Simulation summary

Q: What does DFT (PBE) give for Sn2SSe [R-3m]?
A: The average volume per atom is 26 Å^3/atom.

Task: estimate the LAK result for rhombohedral BaPbOS [R3m, No. 160].
Answer: calculated smallest direct gap 2.560 eV

Task: estimate the DFT (PBE) result for orthorhombic NbRuCo2 [Pmm2, No. 25] (under uniaxial strain of +0.5% in the [100] direction).
Answer: average volume per atom 13 Å^3/atom

Task: estimate the DFT (PBEsol) result for orthorhombic CsGaOSe [Pmm2, No. 25] (pressure: 0.5 GPa).
Answer: length of lattice vector a 3.396 angstrom, b-axis lattice constant 4.011 angstrom, lattice parameter c 7.246 angstrom, mass per unit volume 5.008 g/cm³, mean NN distance 2.281 angstrom and min. Se–1NN distance 2.420 angstrom

Task: estimate the MACE-MPA-0 (machine-learned potential) result for Pt4InGa [P-6m2].
Answer: C44 13.10 GPa

Q: What does r²SCAN+D3(BJ) give for rhombohedral selenium (Se) [R-3, No. 148]?
A: The mass per unit volume is 4.806 g/cm³, the mean NN distance is 2.367 angstrom, the length of lattice vector a is 11.25 angstrom and the minimum Se–neighbor distance d_min is 2.367 angstrom.
As measured, it has a density of 4.71 g/cm³ (rhombohedral Se6) and a = 11.362, c = 4.429 Å (rhombohedral Se6 (cyclohexaselenium), 293 K, X-ray diffraction).

Q: What does PET-OMat-S (machine-learned potential) give for rhombohedral NaCrSe2 [R-3m, No. 166] (shear strain of +4.5% between the [0001] and [1-100] directions) (remark: without LO-TO splitting)?
A: The highest Γ-point phonon frequency is 256 cm-1.

Task: estimate the MACE-MPA-0 (machine-learned potential) result for orthorhombic PbCaTi2O6 [Pmm2, No. 25] (remark: doubtful: it relaxed to a cell whose proportions differ from the given one's by over 8%).
Answer: average volume per atom 14 Å^3/atom

Task: estimate the DFT (PBE) result for CaMnCo10 [P6/mmm].
Answer: E_form 0.2 eV per atom

Q: What does DFT (PBEsol) give for V4Pd2AlBi [Cm]?
A: The density of states within about 0.2 eV of the Fermi energy is 1.004 states/eV per atom.

Q: What does PBE+D3(BJ) give for monoclinic PdPtTe2 [C2/m, No. 12]?
A: The average volume per atom is 22 Å^3/atom.

Task: estimate the DFT (PBE) result for 4H-silver (remark: doubtful).
Answer: average electron speed at the Fermi level 13.53 10⁵ m/s

Task: estimate the PET-OMAD-S (machine-learned potential) result for rhombohedral CdHgZr2S6 [R32, No. 155] (+1.6% (0001) biaxial strain).
Answer: average volume per atom 22 Å^3/atom

Task: estimate the DFT (PBEsol) result for hexagonal titanium orthosilicate (TiSiO4) [P63, No. 173] (constrained to the GeSiO4 lattice) (remark: doubtful).
Answer: mean bond length between the Ti site and its 4 nearest neighbours 1.789 angstrom

Q: What does DFT (PBEsol) give for Nb2O5 [P2/m]?
A: The E_form is -2.7 eV per atom.
In the lab, Nb2O5 (P2/m) shows a formation enthalpy of -454 kcal/mol, or -2.812 eV/atom (high-temperature form, 298 K).

Q: What does PET-MAD-S 1.6 (machine-learned potential) give for rhombohedral Be2Cd2SeTe3 [R3m, No. 160] (remark: without LO-TO splitting)?
A: The highest Γ-point phonon frequency is 516 cm-1.

Task: estimate the DFT (PBE) result for Sc2ZnSi [P4/mmm].
Answer: E_form -0.5 eV per atom

Task: estimate the DFT-LDA result for rhombohedral MoSn2Te6 [R-3, No. 148].
Answer: density of states within about 0.2 eV of the Fermi energy 0.632 states/eV per atom

Q: What does GFN1-xTB (tight binding) give for gamma-CuBr [F-43m] (+3% biaxial strain in the (001) plane, other dimensions held) (remark: without LO-TO splitting)?
A: The highest Γ-point phonon frequency is 150 cm-1.
Experiment gives unstrained CuBr (F-43m) a highest zone-centre phonon of 138 cm⁻¹ (single crystal, 80 K, Raman).

Q: What does DFT (PBEsol) give for orthorhombic TiTaSi2 [Pmm2, No. 25]?
A: The E_form is -0.5 eV per atom.

Task: estimate the r²SCAN+rVV10 result for monoclinic ZrTiMo2Si8 [Pm, No. 6] (remark: doubtful: it includes the strain energy of another functional's geometry).
Answer: E_form -0.4 eV per atom

Task: estimate the DFT (PBE) result for orthorhombic Sc3InN4 [Pmmm, No. 47] (shear strain of +3% between the [100] and [010] directions) (remark: doubtful).
Answer: average high-frequency dielectric constant 10.51 and static refractive index n(0) averaged over directions 3.241

Task: estimate the MACE-MPA-0 (machine-learned potential) result for tetragonal Fe8Co7Ni [P4/mmm, No. 123] (+2% (001) biaxial strain).
Answer: average volume per atom 12 Å^3/atom

Q: What does DFT (PBEsol) give for calcite-type scandium borate?
A: The average volume per atom is 10 Å^3/atom.
Experimentally, it has a volume of 9.93 Å³/atom (diffraction).